Computed values

orthorhombic Hg4PbSeTe4 (space group Imm2)
functional: HISS+SOC
volume per atom: 35.3 Å^3/atom

orthorhombic InSb (space group Cmcm)
functional: DFT-PBEsol
volume per atom: 27.0 Å^3/atom
measured: InSb (F-43m): volume 34.12 Å³/atom (diffraction)

hexagonal Cu2Ge3 (space group P6_3/mmc), constrained to the Au2Ge3 lattice
functional: DFT-PBEsol
bulk modulus K: 31 GPa

monoclinic AlCo3WTi2Ge2 (space group Pm)
functional: DFT-r2SCAN
remark: doubtful
formation energy: -0.27 eV per atom

rhombohedral Al7PAs6 (space group R3m)
functional: DFT-PBEsol
hole effective mass (harmonic mean over directions): 0.259 m_0

tetragonal Ru3Ti5 (space group P4/mmm), (100) biaxial strain, ε_∥ = +2.4%, ε_⊥ = 0
functional: DFT-r2SCAN
density of states within about 0.2 eV of the Fermi energy: 0.748 states/eV per atom
strain energy E_s: 23.41 meV atom⁻¹
average of the two in-plane principal stresses (tension taken as positive): 9.768 GPa

trigonal AlIn5P4Sb2 (space group P3m1), constrained to the In5AlAs4Sb2 lattice
functional: PET-OMAD-S (machine-learned potential)
bulk modulus K: 40 GPa

Mg3CdSn2O6 (space group P4mm)
functional: vdW-DF-cx
remark: doubtful: it includes the strain energy of another functional's geometry
formation energy: -1.82 eV per atom

WRh3 (space group P63/mmc)
functional: DFT-PBEsol
elastic constant C33: 584.3 GPa
elastic constant C44: 140.0 GPa
VRH Poisson's ratio: 0.288
v_L (polycrystal): 6.008 km s⁻¹
transverse sound velocity v_t of the polycrystalline aggregate: 3.280 km s⁻¹
Θ_D (elastic): 453.4 K

Sn3PtS7Te (space group R3m), +2% uniaxial strain along [0001]
functional: DFT-HSE06
calculated lowest direct bandgap: 1.194 eV
hole effective mass (harmonic mean over directions): 0.854 m_0
strain energy E_s: 2.854 meV atom⁻¹
uniaxial tensile stress (negative in compression): 1.942 GPa

PX-phase TiPbO3, at 20 GPa
functional: DFT-PBEsol
volume per atom: 11.9 Å^3/atom
measured: TiPbO3 (I4/m) at ambient pressure: volume 14.65 Å³/atom (293 K, diffraction)

trigonal Nb3TiS8 (space group P-3m1), biaxial ε_∥ = -2%, (0001) plane
functional: optB88-vdW
density of states within about 0.4 eV of the Fermi energy: 0.479 states/eV per atom

triclinic C30H36Br2N2O4 (space group P-1), at 1 GPa
functional: vdW-DF2
remark: doubtful
hole effective mass (harmonic mean over directions): 2.299 m_0

LuYTl6 (space group P4/mmm)
functional: DFT-r2SCAN
density of states within about 0.2 eV of the Fermi energy: 0.453 states/eV per atom

triclinic PbSnCs2Se6 (space group P1)
functional: MN15
calculated lowest direct bandgap: 2.583 eV

orthorhombic LuYO3 (space group Pnma), biaxial ε_∥ = +3%, (100) plane
functional: DFT-PBEsol
volume per atom: 13.8 Å^3/atom